Computed values

Crystal, Symmetry, measured, Theory, Average volume per atom [Å3/atom]
BC8 tin, -, Sn (I41/amd): volume 27.05 Å³/atom (diffraction), GGA-PBEsol, 31
CuCdZnO3, P3m1, -, GGA-PBEsol, 13